B4N3P [Pm] was studied in r2SCAN meta-GGA, where its V/N equals 7.3 A^3/atom.

Within vdW-DF3-opt2, Ti2Co [I4/mcm] is found to have a V/N of 14.5 A^3/atom. Experimentally, Ti2Co (Fd-3m) has a volume of 12.70 Å³/atom (diffraction).